First-principles data

Q: What does SevenNet-l3i5 (machine-learned potential) give for tetragonal HfTiCN (space group #123) (-2.4% (100) biaxial strain)?
A: The strain energy E<sub>s</sub> is 24.38 meV atom⁻¹ and the average in-plane stress (σ<sub>xx</sub> + σ<sub>yy</sub>)/2 (tensile > 0) is -15.09 GPa.

Q: What does PBE give for trigonal NiCuRu (space group #156)?
A: The formation energy is 0.17 eV atom⁻¹.

Q: What does PBEsol give for hexagonal CrSi<sub>2</sub>?
A: The unit cell dimension a is 4.366 angstrom, the lattice parameter c is 6.315 angstrom, the ρ is 5.168 g/cm³, the mean distance to the closest neighbouring atom is 2.453 angstrom, the minimum distance from Si to its nearest neighbors is 2.453 angstrom and the longest center-to-vertex distance in the Si coordination polyhedron is 2.523 angstrom.
Measurements on it find a = 4.432, c = 6.365 Å (polycrystal, X-ray diffraction) and a density of 4.93 g/cm³ (298 K, experimental, not X-ray density).

Q: What does GFN1-xTB (tight binding) give for monoclinic SnSi<sub>5</sub>Ge<sub>5</sub>C (space group #8)?
A: The calculated E<sub>g</sub> is 0.00 eV.

Q: What does MACE-MPA-0 (machine-learned potential) give for monoclinic YYbH<sub>2</sub>O<sub>4</sub> (space group #6)?
A: The formation energy is -2.42 eV atom⁻¹.

Q: What does HSEsol give for Mn2NF (space group R-3m) (remark: not the ground state)?
A: The calculated E<sub>g</sub> is 0.00 eV.

Q: What does PBE give for α-AlF3 (space group R-3c)?
A: The bulk elastic modulus is 35 GPa.
Measurements on it find a bulk modulus of 53.06 GPa (powder, 295 K, diamond-anvil X-ray diffraction).

Task: estimate the PBEsol result for VPd3Ni2SiGe2 (space group Pm) (+1.2% biaxial strain in the (001) plane).
Answer: magnetic moment 0.14 Bohr magnetons per atom

Q: What does PBE give for CSi3 (space group R-3m)?
A: The calculated E<sub>g</sub> is 0.00 eV.

Q: What does PET-OMAD-S (machine-learned potential) give for rhombohedral GaScN<sub>2</sub> (space group #166)?
A: The bulk elastic modulus is 219 GPa.

Task: estimate the r2SCAN result for AgInSnO4 (space group Pmc21).
Answer: formation energy -1.43 eV atom⁻¹

Task: estimate the SevenNet-l3i5 (machine-learned potential) result for PdO2 (space group I41/amd).
Answer: formation energy -0.11 eV atom⁻¹

Task: estimate the r2SCAN result for L12 SnPt<sub>3</sub>.
Answer: N(E) within ~0.2 eV of E<sub>F</sub> 0.275 states/eV per atom and average v<sub>F</sub> 3.128 10⁵ m/s

Q: What does GFN1-xTB (tight binding) give for Al4P3As (space group Amm2) (remark: without LO-TO splitting)?
A: The highest-frequency Γ mode without LO–TO splitting is 385 1/cm.

Task: estimate the r2SCAN result for rhombohedral KNbO3 (space group R3m).
Answer: formation energy -2.83 eV atom⁻¹
Measurements on KNbO3 (orthorhombic perovskite, Amm2) find a formation enthalpy of -1336 kJ/mol (powder, 298 K, oxide melt solution calorimetry with thermochemical cycle).

Task: estimate the MACE-MPA-0+D3(BJ) (machine-learned potential) result for hexagonal Al<sub>2</sub>GaBN<sub>4</sub> (space group #187) (remark: doubtful: it relaxed to a cell whose proportions differ from the given one's by over 8%).
Answer: Hill shear modulus 22.50 GPa, isotropic Young's modulus in the Voigt–Reuss–Hill (VRH) scheme 61.82 GPa, elastic modulus C<sub>11</sub> 321.6 GPa, elastic modulus C<sub>12</sub> 298.1 GPa, elastic modulus C<sub>13</sub> 18.46 GPa and elastic modulus C<sub>33</sub> 15.67 GPa